Relaxed structures from a DFT study of W on Si's site in Si2CN4 (Aea2)

They can include metastable forms and reference structures, such as a clean host or a free molecule. Learned potentials proposed many of the starting structures, and made any amorphous part.

A periodic cell (C24N96Si47W, charge -3, atomic moments summing to 0.8 μB), relaxed in r2SCAN with forces of up to 0.13 eV/Å left:
168
Lattice="0 -13.9259 0 0 0 -14.5487 10.9346 -6.963 -7.2743" pbc="T T T"
N 10.591 -8.164 -21.375
N 10.128 -17.107 -21.143
Si 10.355 -16.789 -19.519
Si 7.622 -18.11 -19.397
Si 8.729 -9.813 -19.407
N 10.664 -15.122 -19.186
C 10.893 -13.942 -19.201
N 8.314 -8.201 -19.13
C 8.132 -7.01 -19.142
N 7.924 -5.823 -19.079
N 8.867 -17.171 -18.654
N 7.534 -10.794 -18.646
N 10.238 -10.163 -18.647
Si 8.733 -16.793 -16.984
Si 7.704 -11.134 -16.968
Si 10.408 -9.786 -16.98
Si 5.061 -9.72 -17.018
Si 5.947 -4.113 -16.965
N 5.64 -8.123 -16.884
N 8.365 -15.149 -16.762
C 8.233 -13.953 -16.754
C 5.57 -6.923 -16.796
N 8.101 -12.753 -16.687
N 10.796 -8.165 -16.715
N 5.513 -5.722 -16.658
N 3.572 -9.949 -16.257
N 7.471 -17.707 -16.227
N 10.224 -17.167 -16.195
N 6.207 -10.747 -16.223
N 8.9 -10.136 -16.223
N 4.754 -3.11 -16.227
Si 7.606 -18.066 -14.55
Si 4.901 -16.676 -14.552
Si 3.332 -9.649 -14.585
Si 10.393 -16.816 -14.485
Si 6.016 -11.059 -14.543
Si 8.748 -9.78 -14.546
Si 2.188 -4.042 -14.548
N 5.33 -15.066 -14.308
N 10.634 -15.125 -14.34
C 5.481 -13.871 -14.305
C 10.857 -13.945 -14.329
N 8.386 -8.153 -14.273
N 3.212 -7.963 -14.342
C 8.141 -6.971 -14.324
C 2.898 -6.806 -14.337
N 7.886 -5.795 -14.325
N 2.629 -5.631 -14.265
N 0.369 -12.816 -14.234
N 5.648 -12.681 -14.236
C 0.024 -0.033 -14.204
N 2.06 -10.483 -13.885
N 6.091 -17.677 -13.806
N 8.841 -17.157 -13.796
N 7.545 -10.753 -13.797
N 4.846 -10.063 -13.797
N 10.255 -10.138 -13.796
N 0.665 -3.762 -13.805
N 3.38 -3.043 -13.794
N 10.84 -19.697 -12.251
Si 2.153 -10.981 -12.286
Si 8.655 -16.726 -12.136
N 8.061 -15.126 -12.054
Si 7.681 -11.107 -12.117
Si 4.935 -9.763 -12.114
Si 10.401 -9.755 -12.118
Si 0.522 -4.158 -12.142
Si 5.922 -4.116 -12.13
Si 3.213 -2.714 -12.113
C 8.08 -13.927 -11.952
C 2.698 -13.827 -11.957
N 2.569 -12.637 -12.042
C 10.809 -6.951 -12.032
C 5.414 -6.939 -11.868
N 0.184 -5.786 -11.87
N 5.484 -5.734 -11.894
N 2.84 -15.027 -11.799
N 8.078 -12.722 -11.814
N 10.781 -8.151 -11.827
N 5.34 -8.141 -11.781
N 7.439 -17.725 -11.384
N 10.147 -16.909 -11.356
N 0.681 -10.686 -11.409
N 6.156 -10.75 -11.381
N 3.411 -10.123 -11.385
N 8.882 -10.119 -11.375
N 2.023 -3.743 -11.381
N 4.727 -3.118 -11.374
Si 7.574 -18.044 -9.697
Si 4.872 -16.737 -9.687
Si 0.535 -11.081 -9.742
Si 6 -11.11 -9.711
Si 3.246 -9.803 -9.706
Si 8.715 -9.742 -9.703
Si 2.178 -4.139 -9.713
Si 10.235 -16.496 -9.627
N 10.077 -14.756 -9.62
N 0.209 -12.744 -9.554
C 0.033 -13.933 -9.526
C 10.637 -13.703 -9.479
N 5.65 -12.746 -9.458
N 8.28 -8.133 -9.463
C 2.746 -6.961 -9.48
C 8.124 -6.936 -9.461
N 2.581 -5.764 -9.48
N 5.274 -15.124 -9.376
C 5.462 -13.935 -9.449
N 2.922 -8.151 -9.42
N 7.935 -5.749 -9.402
N 8.652 -16.978 -8.957
N 7.51 -10.741 -8.962
N 4.765 -10.172 -8.959
N 6.027 -3.845 -8.958
N 2.014 -10.721 -8.92
N 10.225 -10.064 -8.943
N 0.666 -3.815 -8.949
N 3.354 -3.146 -8.941
Si 8.623 -16.768 -7.253
Si 7.669 -11.151 -7.297
Si 4.93 -9.824 -7.281
Si 0.512 -4.172 -7.267
Si 5.908 -4.183 -7.275
Si 3.209 -2.796 -7.26
Si 2.119 -11.062 -7.204
Si 10.364 -9.74 -7.249
N 8.052 -12.771 -7.087
N 2.823 -15.108 -6.974
C 8.07 -13.979 -7.022
C 2.671 -13.907 -7.027
N 2.526 -12.714 -7.031
N 5.349 -8.201 -7.035
C 5.403 -6.997 -7.043
N 0.131 -5.789 -6.998
N 5.452 -5.791 -6.99
N 8.077 -15.175 -6.893
N 7.418 -17.798 -6.524
N 6.155 -10.791 -6.545
N 8.866 -10.206 -6.518
N 3.427 -10.149 -6.521
N 2.022 -3.802 -6.516
N 4.727 -3.168 -6.527
N 0.684 -10.683 -6.38
Si 4.898 -16.748 -4.853
Si 6.021 -11.126 -4.863
Si 3.279 -9.796 -4.838
Si 2.176 -4.144 -4.832
N 5.268 -15.128 -4.564
C 5.472 -13.943 -4.625
N 5.686 -12.76 -4.627
N 2.99 -8.134 -4.614
C 2.764 -6.952 -4.612
N 2.556 -5.763 -4.56
Si 0.443 -11.157 -4.457
N 6.106 -17.718 -4.096
N 4.835 -10.135 -4.13
N 0.665 -3.777 -4.088
N 3.384 -3.154 -4.098
N 2.099 -10.724 -4.048
N 0.276 -11.744 -2.586
N 3.268 -12.63 -2.381
Si 0.526 -4.066 -2.394
Si 3.243 -2.714 -2.433
C 3.08 -13.818 -2.304
Si 2.39 -11.099 -2.347
N 2.899 -15.017 -2.185
N 0.264 -5.678 -2.013
N 2.029 -3.654 -1.663
W 0.508 -11.141 -0.899

A periodic cell (C24N96Si47W, charge -1, atomic moments summing to 0.9 μB), relaxed in r2SCAN with forces of up to 0.20 eV/Å left:
168
Lattice="0 -13.9259 0 0 0 -14.5487 10.9346 -6.963 -7.2743" pbc="T T T"
N 10.874 -8.276 -21.538
N 10.05 -16.698 -20.941
Si 8.748 -9.749 -19.427
Si 7.636 -18.039 -19.348
Si 10.288 -16.574 -19.278
N 8.346 -8.125 -19.201
C 8.188 -6.929 -19.175
N 8.023 -5.738 -19.086
C 10.865 -13.831 -18.915
N 10.581 -14.992 -18.746
N 7.546 -10.734 -18.673
N 10.258 -10.076 -18.654
N 6.111 -17.727 -18.6
N 8.803 -17.062 -18.546
Si 7.719 -11.113 -17
Si 4.997 -9.815 -17.023
Si 10.413 -9.732 -16.973
Si 8.666 -16.737 -16.876
Si 5.97 -4.176 -16.928
C 10.928 -20.837 -16.769
N 8.155 -12.732 -16.769
N 5.428 -8.202 -16.781
C 5.507 -7 -16.752
C 8.194 -13.934 -16.677
N 10.782 -8.108 -16.692
N 5.595 -5.801 -16.666
N 8.245 -15.13 -16.533
N 6.197 -10.794 -16.256
N 3.485 -10.177 -16.3
N 7.476 -17.749 -16.156
N 10.209 -17.088 -16.18
N 8.902 -10.115 -16.229
N 4.749 -3.216 -16.188
W 0.223 -11.125 -14.578
Si 6.02 -11.128 -14.577
Si 3.298 -9.784 -14.637
Si 7.645 -18.089 -14.481
Si 4.92 -16.756 -14.523
Si 10.383 -16.753 -14.502
Si 8.746 -9.791 -14.544
N 3.073 -8.112 -14.481
Si 2.217 -4.18 -14.504
N 5.34 -15.139 -14.286
C 5.496 -13.946 -14.321
C 10.925 -13.935 -14.303
N 5.661 -12.753 -14.296
N 8.367 -8.172 -14.252
C 8.191 -6.98 -14.258
C 2.858 -6.94 -14.343
N 10.746 -15.124 -14.221
N 8.014 -5.789 -14.2
N 2.674 -5.761 -14.149
N 2.047 -10.617 -13.855
N 6.123 -17.73 -13.755
N 7.534 -10.778 -13.819
N 4.803 -10.157 -13.844
N 10.254 -10.159 -13.79
N 0.686 -3.867 -13.782
N 3.397 -3.136 -13.778
N 8.873 -17.122 -13.743
Si 2.111 -11.022 -12.209
Si 4.921 -9.808 -12.164
Si 7.673 -11.14 -12.141
Si 10.423 -9.837 -12.105
Si 5.973 -4.155 -12.082
Si 0.546 -4.099 -12.093
Si 3.272 -2.74 -12.107
Si 8.762 -16.788 -12.048
N 2.364 -12.692 -11.972
C 2.674 -13.855 -11.938
N 8.035 -12.768 -11.871
N 5.293 -8.175 -11.891
C 5.439 -6.977 -11.883
N 8.414 -15.149 -11.768
N 2.982 -15.023 -11.848
C 8.224 -13.961 -11.848
N 10.841 -8.231 -11.806
N 5.582 -5.78 -11.814
N 0.213 -5.704 -11.728
N 6.151 -10.767 -11.409
N 0.635 -10.607 -11.379
N 3.407 -10.166 -11.406
N 8.889 -10.171 -11.385
N 2.047 -3.687 -11.352
N 7.495 -17.733 -11.337
N 10.263 -17.197 -11.322
N 4.771 -3.163 -11.343
Si 7.637 -18.137 -9.669
Si 4.93 -16.737 -9.667
Si 5.995 -11.106 -9.731
Si 0.503 -11.037 -9.716
Si 3.26 -9.77 -9.742
Si 8.768 -9.834 -9.705
Si 2.205 -4.108 -9.694
Si 10.507 -16.964 -9.578
C 5.457 -13.92 -9.458
N 0.14 -12.679 -9.512
N 2.923 -8.128 -9.496
C 8.192 -7.031 -9.457
C 2.747 -6.936 -9.509
N 7.869 -5.872 -9.481
N 2.574 -5.742 -9.469
N 10.915 -15.311 -9.362
N 5.281 -15.109 -9.412
N 5.629 -12.727 -9.44
N 8.501 -8.197 -9.386
N 2.024 -10.698 -8.968
N 7.504 -10.749 -8.975
N 4.779 -10.133 -8.993
N 6.138 -17.709 -8.908
N 8.902 -17.263 -8.891
N 10.249 -10.29 -8.949
N 0.69 -3.752 -8.947
N 3.416 -3.161 -8.915
N 7.927 -15.096 -7.397
Si 8.6 -16.651 -7.287
Si 2.196 -11.081 -7.299
Si 7.679 -11.103 -7.301
Si 10.426 -9.865 -7.288
Si 4.955 -9.773 -7.321
Si 0.531 -4.149 -7.281
N 10.298 -19.856 -7.212
C 8.009 -13.906 -7.219
Si 5.963 -4.128 -7.228
Si 3.244 -2.801 -7.242
C 2.721 -13.909 -7.056
N 2.592 -12.712 -7.085
N 5.354 -8.151 -7.072
C 10.564 -7.104 -7.129
N 0.172 -5.781 -7.054
N 2.852 -15.107 -6.974
N 8.075 -12.719 -7.008
C 5.473 -6.952 -7.044
N 5.591 -5.754 -6.955
N 6.165 -10.748 -6.562
N 3.439 -10.114 -6.586
N 7.459 -17.668 -6.468
N 0.688 -10.752 -6.52
N 8.894 -10.151 -6.543
N 2.035 -3.793 -6.511
N 4.749 -3.157 -6.481
Si 6.045 -11.125 -4.889
Si 3.311 -9.807 -4.903
Si 4.899 -16.749 -4.797
Si 0.565 -11.15 -4.836
Si 2.196 -4.188 -4.843
N 0.233 -12.807 -4.663
C 5.482 -13.942 -4.603
N 5.722 -12.764 -4.645
N 2.937 -8.191 -4.591
C 2.774 -6.998 -4.633
N 2.621 -5.803 -4.616
C 0.065 -0.071 -4.622
N 5.245 -15.121 -4.501
N 2.143 -10.833 -4.21
N 4.826 -10.167 -4.151
N 0.672 -3.899 -4.09
N 3.383 -3.205 -4.067
Si 2.381 -11.248 -2.55
N 3.026 -12.818 -2.401
Si 0.532 -4.304 -2.412
Si 3.222 -2.884 -2.383
C 2.911 -14.011 -2.263
C 0.087 -7.149 -2.152
N 0.2 -5.94 -2.161
N 2.812 -15.202 -2.072
N 0.843 -11.082 -1.923
N 2.038 -3.899 -1.649

A periodic cell (C24N96Si47W, charge +1, atomic moments summing to 0.9 μB), relaxed in r2SCAN with forces of up to 0.10 eV/Å left:
168
Lattice="0 -13.9259 0 0 0 -14.5487 10.9346 -6.963 -7.2743" pbc="T T T"
C 10.715 -7.171 -21.601
N 10.906 -8.346 -21.54
N 10.14 -16.905 -20.992
Si 7.652 -18.081 -19.376
Si 8.743 -9.791 -19.401
Si 10.349 -16.681 -19.29
N 8.364 -8.161 -19.182
C 8.202 -6.967 -19.169
N 8.05 -5.772 -19.106
C 10.928 -13.907 -19.005
N 10.736 -15.096 -18.94
N 7.526 -10.758 -18.652
N 10.263 -10.133 -18.657
N 8.844 -17.1 -18.602
Si 7.683 -11.114 -16.974
Si 4.957 -9.784 -16.992
Si 10.413 -9.781 -16.974
Si 5.987 -4.157 -16.957
Si 8.7 -16.748 -16.927
C 8.187 -13.933 -16.7
N 8.048 -12.736 -16.691
N 5.301 -8.165 -16.693
N 10.777 -8.156 -16.71
C 5.456 -6.97 -16.724
C 10.932 -6.963 -16.743
N 5.606 -5.777 -16.688
N 8.324 -15.13 -16.648
N 7.497 -17.734 -16.202
N 10.238 -17.106 -16.224
N 6.165 -10.753 -16.232
N 3.436 -10.162 -16.248
N 8.898 -10.141 -16.227
N 4.775 -3.182 -16.211
Si 6.013 -11.108 -14.555
Si 3.304 -9.763 -14.584
Si 7.659 -18.083 -14.53
Si 4.935 -16.737 -14.538
Si 10.403 -16.745 -14.548
W 0.379 -11.209 -14.53
Si 8.742 -9.783 -14.549
Si 2.239 -4.182 -14.535
N 5.309 -15.112 -14.281
N 10.783 -15.125 -14.278
C 5.465 -13.918 -14.307
N 5.613 -12.722 -14.272
N 2.833 -8.178 -14.314
N 8.363 -8.162 -14.272
C 2.783 -6.972 -14.317
C 8.2 -6.968 -14.292
N 2.73 -5.773 -14.258
N 8.037 -5.775 -14.25
N 6.147 -17.708 -13.784
N 8.881 -17.1 -13.805
N 7.525 -10.755 -13.804
N 2.089 -10.745 -13.795
N 4.797 -10.12 -13.815
N 10.255 -10.143 -13.798
N 0.7 -3.933 -13.787
N 3.412 -3.158 -13.792
Si 8.73 -16.741 -12.133
Si 2.211 -11.1 -12.092
Si 7.676 -11.107 -12.126
Si 4.943 -9.768 -12.132
Si 10.415 -9.793 -12.122
Si 0.555 -4.158 -12.088
Si 5.997 -4.138 -12.111
Si 3.276 -2.809 -12.113
C 2.728 -13.92 -11.877
C 8.211 -13.925 -11.875
N 2.545 -12.727 -11.866
N 5.308 -8.147 -11.859
C 5.464 -6.952 -11.878
N 2.898 -15.109 -11.839
N 8.376 -15.119 -11.832
N 8.05 -12.731 -11.849
N 10.809 -8.174 -11.845
N 5.618 -5.758 -11.835
N 0.188 -5.762 -11.724
N 7.52 -17.71 -11.369
N 10.256 -17.11 -11.403
N 0.66 -10.75 -11.398
N 6.154 -10.745 -11.39
N 3.422 -10.124 -11.378
N 8.894 -10.136 -11.375
N 2.066 -3.776 -11.361
N 4.789 -3.16 -11.364
Si 7.664 -18.108 -9.703
Si 10.397 -16.768 -9.739
Si 4.946 -16.731 -9.687
Si 0.519 -11.111 -9.698
Si 5.999 -11.1 -9.714
Si 3.266 -9.766 -9.697
Si 8.758 -9.806 -9.695
Si 2.218 -4.137 -9.685
C 5.473 -13.916 -9.458
C 8.236 -6.995 -9.451
N 7.981 -5.819 -9.476
N 10.819 -15.191 -9.358
N 5.306 -15.108 -9.421
N 0.153 -12.731 -9.446
N 5.639 -12.722 -9.432
N 8.503 -8.168 -9.362
N 2.892 -8.149 -9.423
C 2.744 -6.953 -9.449
N 2.595 -5.758 -9.416
N 2.042 -10.745 -8.971
N 7.506 -10.73 -8.957
N 4.782 -10.136 -8.963
N 6.172 -17.696 -8.936
N 8.932 -17.197 -8.923
N 10.252 -10.258 -8.945
N 0.697 -3.782 -8.949
N 3.433 -3.169 -8.94
Si 8.629 -16.693 -7.295
Si 2.205 -11.109 -7.293
Si 7.655 -11.097 -7.286
Si 10.418 -9.96 -7.272
Si 4.94 -9.778 -7.289
Si 0.537 -4.149 -7.275
Si 5.986 -4.148 -7.263
Si 3.268 -2.813 -7.266
N 8.098 -15.114 -7.205
N 10.532 -19.888 -7.1
C 8.084 -13.91 -7.132
N 2.889 -15.118 -6.997
C 2.739 -13.923 -7.041
N 2.588 -12.727 -7.024
N 8.058 -12.715 -7.015
N 5.323 -8.16 -7.012
C 0.006 -6.968 -7.039
C 5.469 -6.965 -7.041
N 0.164 -5.773 -7.013
N 5.617 -5.769 -7.009
N 3.424 -10.133 -6.552
N 7.503 -17.719 -6.506
N 0.687 -10.763 -6.542
N 6.151 -10.75 -6.532
N 8.896 -10.177 -6.524
N 2.052 -3.789 -6.526
N 4.78 -3.173 -6.513
Si 0.544 -11.128 -4.872
Si 6.01 -11.117 -4.856
Si 3.283 -9.781 -4.878
Si 2.211 -4.16 -4.857
Si 4.934 -16.749 -4.837
N 5.316 -15.127 -4.56
C 5.471 -13.932 -4.604
N 0.169 -12.744 -4.567
N 5.626 -12.737 -4.585
N 2.883 -8.173 -4.582
C 2.74 -6.976 -4.62
N 2.593 -5.781 -4.591
C 0.02 -0.015 -4.604
N 2.085 -10.791 -4.15
N 6.139 -17.73 -4.085
N 4.794 -10.14 -4.116
N 0.693 -3.816 -4.104
N 3.417 -3.188 -4.095
Si 2.287 -11.165 -2.495
Si 0.557 -4.208 -2.44
Si 3.261 -2.859 -2.417
C 2.739 -13.972 -2.174
C 0.046 -7.033 -2.177
N 0.215 -5.845 -2.194
N 2.848 -15.166 -2.14
N 2.62 -12.768 -2.127
N 0.721 -10.828 -1.806
N 2.055 -3.837 -1.665

A periodic cell (C12N48Si23W, charge -2), relaxed in r2SCAN with forces of up to 0.13 eV/Å left:
84
Lattice="10.9346 0 0 5.4673 -6.963 -7.2743 5.4673 6.963 -7.2743" pbc="T T T"
C 16.361 0.03 -14.322
C 10.881 0.029 -13.952
N 13.752 -1.202 -11.947
C 13.631 -0.004 -11.879
C 19.096 -0.039 -11.86
N 19.306 -1.227 -11.83
N 18.862 1.145 -11.824
N 13.511 1.19 -11.751
Si 7.781 -4.356 -9.698
Si 13.154 -4.164 -9.698
Si 10.431 -2.841 -9.723
Si 11.468 2.819 -9.725
Si 16.935 2.893 -9.684
Si 14.185 4.127 -9.717
Si 8.757 4.165 -9.705
Si 15.919 -2.669 -9.619
N 15.754 -0.953 -9.622
N 10.849 -1.204 -9.549
C 10.953 -0.004 -9.53
C 16.208 0.155 -9.499
N 11.053 1.197 -9.452
N 16.634 1.275 -9.331
N 8.932 -3.18 -8.985
N 12.985 3.142 -8.953
N 11.644 -3.79 -8.948
N 14.365 -3.241 -8.925
N 7.516 3.254 -8.946
N 10.264 3.779 -8.944
N 15.705 3.846 -8.947
W 5.946 -4.131 -7.8
Si 11.445 -4.12 -7.27
Si 8.704 -2.823 -7.326
Si 14.125 -2.787 -7.273
Si 7.681 2.848 -7.286
Si 13.138 2.827 -7.263
Si 10.416 4.153 -7.271
Si 15.875 4.22 -7.258
N 13.474 -1.209 -7.189
N 8.33 -1.179 -7.057
C 8.202 0.019 -7.099
C 13.494 -0.006 -7.11
N 8.078 1.219 -7.086
N 11.018 -5.735 -6.988
N 13.491 1.196 -6.984
N 5.28 5.799 -6.953
N 10.765 5.795 -7.044
N 7.567 -3.825 -6.568
N 12.965 -3.825 -6.51
N 10.26 -3.103 -6.548
N 15.629 -2.939 -6.54
N 6.17 3.202 -6.545
N 11.646 3.237 -6.503
N 8.914 3.779 -6.512
N 14.366 3.771 -6.52
N 5.548 -5.77 -6.418
Si 7.634 -4.173 -4.904
Si 4.907 -2.803 -4.879
Si 10.374 -2.794 -4.858
Si 6.032 2.808 -4.883
Si 13.115 -4.17 -4.836
N 10.98 1.211 -4.81
Si 11.464 2.839 -4.814
Si 8.759 4.15 -4.832
Si 14.203 4.098 -4.836
C 10.856 0.023 -4.669
N 5.746 1.157 -4.711
C 5.481 -0.012 -4.596
N 10.713 -1.169 -4.51
N 5.224 -1.18 -4.429
N 6.147 -3.752 -4.116
N 11.604 -3.755 -4.097
N 3.416 -3.227 -4.088
N 8.866 -3.198 -4.118
N 12.999 3.119 -4.089
N 7.536 3.169 -4.1
N 4.802 3.736 -4.118
N 10.272 3.838 -4.059
N 3.372 1.199 -2.483
C 3.162 0.016 -2.347
N 2.966 -1.169 -2.169
N 8.255 -1.233 -2.181
C 8.14 -0.035 -2.21
N 7.988 1.158 -2.182
N 11.759 1.789 -1.953

A periodic cell (C24N96Si47W, charge -4), relaxed in r2SCAN with forces of up to 0.15 eV/Å left:
168
Lattice="0 -13.9259 0 0 0 -14.5487 10.9346 -6.963 -7.2743" pbc="T T T"
N 10.324 -19.706 -21.405
N 10.441 -8.092 -21.326
C 9.927 -6.937 -20.914
N 10.304 -16.416 -20.815
C 8.828 -6.896 -19.764
Si 8.734 -9.645 -19.478
Si 7.86 -18.123 -19.449
N 8.373 -8.046 -19.283
N 8.402 -5.729 -19.326
Si 10.397 -16.459 -19.184
C 10.915 -13.783 -18.832
N 6.232 -17.779 -18.685
N 7.538 -10.69 -18.662
N 10.232 -10.099 -18.64
N 8.869 -16.989 -18.548
N 10.699 -14.913 -18.444
Si 7.705 -11.091 -17.015
Si 4.958 -9.821 -16.992
Si 10.393 -9.733 -16.99
Si 6.044 -4.202 -17.021
Si 8.704 -16.721 -16.897
N 8.119 -12.724 -16.771
C 5.519 -7.013 -16.76
C 8.196 -13.924 -16.656
N 5.365 -8.207 -16.73
N 10.783 -8.116 -16.664
N 5.652 -5.817 -16.703
N 8.271 -15.117 -16.473
N 3.441 -10.186 -16.259
N 4.798 -3.239 -16.266
N 7.51 -17.746 -16.193
N 10.235 -17.085 -16.157
N 6.182 -10.789 -16.24
N 8.898 -10.13 -16.211
Si 4.928 -16.774 -14.6
Si 6.01 -11.126 -14.565
Si 3.238 -9.775 -14.585
Si 7.654 -18.093 -14.529
Si 10.395 -16.757 -14.494
Si 8.744 -9.803 -14.538
N 3.108 -8.074 -14.465
Si 2.173 -4.126 -14.536
N 5.337 -15.148 -14.366
C 5.502 -13.955 -14.358
C 2.798 -6.916 -14.356
N 5.68 -12.765 -14.291
C 8.195 -6.989 -14.273
N 10.759 -15.121 -14.194
N 8.377 -8.18 -14.236
N 8.011 -5.799 -14.238
N 2.527 -5.746 -14.194
N 6.12 -17.738 -13.828
N 8.87 -17.13 -13.78
N 7.528 -10.779 -13.802
N 1.984 -10.543 -13.784
N 4.778 -10.179 -13.826
N 10.257 -10.169 -13.785
N 0.693 -3.678 -13.809
N 3.419 -3.146 -13.827
Si 2.096 -10.982 -12.178
Si 5.931 -4.168 -12.162
Si 3.258 -2.731 -12.157
Si 8.729 -16.82 -12.084
Si 7.677 -11.152 -12.125
Si 4.925 -9.825 -12.149
Si 10.418 -9.827 -12.098
Si 0.516 -4.049 -12.146
C 2.661 -13.837 -11.973
N 2.382 -12.667 -11.959
N 2.962 -15.013 -11.922
C 8.165 -13.991 -11.887
N 8.028 -12.789 -11.882
N 5.321 -8.187 -11.905
C 5.393 -6.983 -11.936
N 5.456 -5.778 -11.911
N 0.212 -5.691 -11.912
N 8.291 -15.187 -11.849
N 10.784 -8.202 -11.837
N 7.463 -17.823 -11.458
N 10.262 -17.146 -11.404
N 6.163 -10.771 -11.393
N 3.436 -10.171 -11.366
N 8.902 -10.204 -11.367
N 2.04 -3.681 -11.384
N 4.764 -3.147 -11.396
N 0.691 -10.568 -11.275
Si 7.606 -18.123 -9.766
Si 4.923 -16.756 -9.708
Si 6.002 -11.118 -9.712
Si 0.536 -11.045 -9.662
Si 3.285 -9.777 -9.71
Si 8.747 -9.838 -9.677
Si 2.189 -4.103 -9.73
Si 10.431 -16.918 -9.629
C 5.417 -13.93 -9.484
N 5.543 -12.731 -9.491
N 2.94 -8.128 -9.473
C 8.114 -7.036 -9.498
C 2.737 -6.941 -9.519
N 7.887 -5.855 -9.525
N 2.539 -5.749 -9.511
N 5.264 -15.123 -9.428
C 0.009 -13.882 -9.448
N 0.198 -12.692 -9.421
N 8.299 -8.228 -9.446
N 8.78 -17.112 -9.169
N 6.114 -17.739 -8.976
N 7.525 -10.837 -8.968
N 4.812 -10.113 -8.967
N 0.684 -3.753 -8.957
N 2.068 -10.712 -8.921
N 10.268 -10.14 -8.938
N 3.41 -3.174 -8.947
N 8.314 -15.142 -7.53
Si 8.971 -16.783 -7.357
C 8.101 -14.001 -7.263
Si 7.665 -11.215 -7.273
Si 2.232 -11.084 -7.261
Si 4.982 -9.74 -7.292
Si 0.546 -4.139 -7.29
Si 6.11 -4.082 -7.265
Si 3.298 -2.821 -7.267
Si 10.338 -9.653 -7.227
N 0.195 -5.778 -7.05
N 2.907 -15.114 -7.007
C 2.772 -13.915 -7.036
N 7.823 -12.846 -6.968
N 2.637 -12.716 -7.011
N 5.333 -8.11 -7.047
C 0.007 -6.971 -7.016
C 5.553 -6.919 -7.036
N 5.744 -5.732 -6.988
N 3.454 -10.089 -6.562
N 7.578 -17.57 -6.534
N 0.708 -10.757 -6.524
N 6.15 -10.748 -6.544
N 8.882 -10.304 -6.534
N 2.058 -3.779 -6.527
N 4.811 -3.179 -6.53
Si 6.054 -11.108 -4.868
Si 3.315 -9.796 -4.88
Si 2.218 -4.161 -4.852
Si 5.015 -16.79 -4.845
Si 0.564 -11.123 -4.839
N 0.226 -12.785 -4.662
N 5.338 -15.141 -4.566
C 5.524 -13.946 -4.609
N 5.696 -12.751 -4.585
N 2.939 -8.174 -4.572
C 2.766 -6.984 -4.627
N 2.591 -5.792 -4.627
C 0.036 -0.045 -4.631
N 2.136 -10.813 -4.199
N 4.811 -10.17 -4.121
N 0.703 -3.839 -4.086
N 3.46 -3.217 -4.12
Si 2.31 -11.23 -2.521
N 2.957 -12.804 -2.383
Si 0.509 -4.223 -2.389
Si 3.271 -2.892 -2.44
C 2.902 -14.003 -2.281
N 0.004 -8.281 -2.24
C 0.056 -7.078 -2.21
N 0.118 -5.855 -2.151
N 2.877 -15.205 -2.137
N 0.754 -11.064 -1.96
N 2.06 -3.868 -1.69
W 0.065 -11.104 -0.048

A periodic cell (C12N48Si23W, charge -4), relaxed in r2SCAN with forces of up to 0.22 eV/Å left:
84
Lattice="10.9346 0 0 5.4673 -6.963 -7.2743 5.4673 6.963 -7.2743" pbc="T T T"
C 16.434 0.012 -14.307
C 21.056 0.018 -13.715
C 19.93 0.061 -12.572
N 19.516 1.245 -12.166
N 19.447 -1.065 -12.088
C 13.594 0.102 -11.989
N 13.432 1.296 -12.044
N 13.764 -1.093 -11.881
N 17.157 3.014 -11.375
Si 13.078 -4.121 -9.723
Si 10.379 -2.806 -9.706
Si 16.946 2.696 -9.681
Si 11.469 2.856 -9.676
Si 8.704 4.134 -9.66
Si 14.25 4.13 -9.666
N 16.875 -4.414 -9.57
Si 7.667 -4.278 -9.619
Si 15.86 -3.026 -9.625
N 10.879 -1.189 -9.483
C 10.99 0.01 -9.504
N 11.132 1.209 -9.458
N 16.442 -1.376 -9.419
C 16.523 -0.169 -9.421
N 16.598 1.051 -9.349
N 14.236 -3.12 -8.993
N 11.572 -3.812 -8.946
N 8.881 -3.12 -8.934
N 7.519 3.11 -8.933
N 12.977 3.218 -8.915
N 15.75 3.733 -8.933
N 10.228 3.764 -8.9
W 5.905 -4.26 -7.551
Si 11.5 -4.123 -7.253
Si 14.215 -2.783 -7.281
Si 8.792 -2.735 -7.263
N 13.598 -1.198 -7.163
Si 13.09 2.832 -7.229
Si 7.642 2.869 -7.242
Si 10.392 4.151 -7.232
Si 15.836 4.248 -7.24
N 8.761 -1.024 -7.096
C 13.492 -0.005 -7.121
N 11.158 -5.763 -6.977
C 8.368 0.11 -7.019
N 13.346 1.186 -7.041
N 10.772 5.788 -7.046
N 16.07 -5.791 -6.899
N 8.01 1.257 -6.881
N 16.028 5.833 -6.92
N 12.999 -3.755 -6.532
N 10.288 -3.184 -6.486
N 15.694 -2.847 -6.452
N 11.596 3.215 -6.457
N 6.149 3.259 -6.521
N 14.365 3.667 -6.529
N 8.852 3.86 -6.523
N 7.489 -3.382 -6.427
Si 13.303 -4.278 -4.887
Si 7.635 -3.981 -4.882
Si 5.969 2.883 -4.867
Si 14.209 4.261 -4.897
Si 10.501 -2.881 -4.799
Si 4.911 -2.714 -4.788
Si 8.704 4.231 -4.843
N 5.642 1.232 -4.693
N 11.12 1.164 -4.724
Si 11.497 2.868 -4.723
C 11.017 -0.033 -4.632
N 10.913 -1.244 -4.517
C 5.436 0.063 -4.496
N 5.24 -1.106 -4.255
N 8.952 -3.188 -4.055
N 3.397 -3.124 -4.05
N 7.483 3.233 -4.118
N 13.045 3.269 -4.077
N 4.77 3.799 -4.087
N 10.191 3.851 -4.126
N 6.158 -3.677 -4.04
N 3.014 1.144 -2.491
C 2.935 -0.041 -2.284
N 7.969 1.187 -2.256
N 8.429 -1.181 -2.154
C 8.211 0.005 -2.218
N 2.856 -1.226 -2.006
